{"compound": "WMoS2Se2", "space_group": "P-6m2", "method": "PBE+D3(BJ)", "cell volume per atom [Å³/atom]": 19}
{"compound": "CrFe2Al", "space_group": "Fm-3m", "method": "SevenNet-l3i5 (machine-learned potential)", "cell volume per atom [Å³/atom]": 11}
{"compound": "rock-salt LaTe", "space_group": "Fm-3m", "method": "AM05", "cell volume per atom [Å³/atom]": 33, "expt.": "volume 32.91 Å³/atom (diffraction)"}
{"compound": "3R-WSe2", "method": "LDA", "cell volume per atom [Å³/atom]": 19, "expt.": "WSe2 (P63/mmc): volume 20.15 Å³/atom (diffraction)"}
{"compound": "Al4NPSb2", "space_group": "R3m", "system": "2 GPa", "method": "GGA-PBE", "cell volume per atom [Å³/atom]": 22}
{"compound": "Zn2CdGa2GeO8", "space_group": "Cm", "method": "GGA-PBE", "cell volume per atom [Å³/atom]": 12}
{"compound": "BaSrIrO4", "space_group": "I4mm", "system": "-3% biaxial strain in the (001) plane", "method": "GGA-PBEsol", "cell volume per atom [Å³/atom]": 14}
{"compound": "InGa3Al4N8", "space_group": "Cm", "system": "+0.5% strain applied along the [001] axis", "method": "r²SCAN", "cell volume per atom [Å³/atom]": 11}